{"compound": "ordered PbHf0.5Ti0.5O3", "space_group": "P4mm, no. 99", "system": "+0.75% equibiaxial strain in (100)", "method": "DFT-PBE", "remark": "doubtful", "electron effective mass m* [mₑ]": 0.62}
{"compound": "AsRuO3", "space_group": "R3m, no. 160", "method": "PET-MAD-S 1.6 (machine-learned potential)", "volume [Å³/atom]": 13}
{"compound": "ordered ZnSe0.25Te0.75", "space_group": "Pmm2, no. 25", "system": "lattice parameters set to Mn4SeTe3 values", "method": "rev-vdW-DF2", "⟨d_NN⟩ [Å]": 2.632, "average Zn-site bond length (8 nearest neighbors) [Å]": 2.762}
{"compound": "Hf2ZrSiSe8", "space_group": "Amm2, no. 38", "system": "pressure: 0.5 GPa", "method": "PET-MAD-S 1.6+D3(BJ) (machine-learned potential)", "volume [Å³/atom]": 25}
{"compound": "MoP", "space_group": "P-6m2", "system": "+1.6% uniaxial strain along [0001], other dimensions held", "method": "DFT-PBE", "average DOS within approximately ±0.2 eV of the Fermi level [states/eV per atom]": 0.408, "⟨v_F⟩ [10⁵ m/s]": 6.009, "strain energy per atom [meV/atom]": 5.484, "uniaxial tensile stress (negative in compression) [GPa]": 7.377}
{"compound": "YInGaN3", "space_group": "Imm2, no. 44", "system": "lattice parameters set to YInAlN3 values", "method": "DFT-PBE", "electron effective mass m* [mₑ]": 0.11}
{"compound": "rhombohedral GeSe", "lab value": "GeSe (Pnma): bulk modulus = 37.9 GPa", "method": "DFT-PBE", "bulk modulus [GPa]": 35}
{"compound": "HfVPtSe6", "space_group": "P3m1, no. 156", "system": "+2% equibiaxial strain in (11-20)", "method": "DFT-PBE", "average DOS within approximately ±0.2 eV of the Fermi level [states/eV per atom]": 0.311, "spin polarization near E_F [%]": 64.70, "maximum atom-resolved spin moment [μB]": 1.858}
{"compound": "ordered K0.5Na0.5HS", "space_group": "Pm, no. 6", "method": "MACE-MPA-0+D3(BJ) (machine-learned potential)", "remark": "doubtful: it relaxed to a cell whose proportions differ from the given one's by over 8%", "volume [Å³/atom]": 20}
{"compound": "ordered Cd0.2Mg0.8S", "space_group": "R3m, no. 160", "method": "DFT-PBEsol", "direction-averaged hole mass m_h (harmonic mean) [mₑ]": 0.610}
{"compound": "CoNi4Cu5", "space_group": "P-6m2, no. 187", "system": "+3% equibiaxial strain in (0001)", "method": "EAM (force field)", "volume [Å³/atom]": 12}
{"compound": "ordered CuIn0.5Ga0.5O2", "space_group": "P-3m1, no. 164", "method": "DFT-PBE", "remark": "doubtful", "static k value": 10}
{"compound": "Na2SO4-V", "system": "(001)-plane biaxial strain: +4.5%, cell clamped out of plane", "method": "DFT-PBEsol", "strain energy per atom [meV/atom]": 12.06, "average in-plane stress (tensile positive) [GPa]": 3.116}
{"compound": "PbO", "system": "sheet, on the lattice of SnO", "method": "DFT-r2SCAN", "EA [eV]": 1.5}
{"compound": "Bi2Se3", "space_group": "Pnma, no. 62", "system": "pressure: 6 GPa", "lab value": "Bi2Se3 (Pnma): a = 11.83, b = 4.09, c = 11.62 Å (diffraction, on the paper's own axes); Bi2Se3 (hexagonal, R-3m) at ambient pressure: density = 7.5 g/cm³ (298 K)", "method": "DFT (LDA)", "lattice parameter along the a axis [Å]": 11.10, "unit cell dimension b [Å]": 3.966, "length of lattice vector c [Å]": 10.88, "density ρ [g/cm^3]": 9.084, "⟨d_NN⟩ [Å]": 2.782, "minimum distance from Bi to its nearest neighbors [Å]": 2.753}
{"compound": "LiNbO2S", "space_group": "Cc, no. 9", "method": "DFT-PBEsol", "electron effective mass m* [mₑ]": 0.60}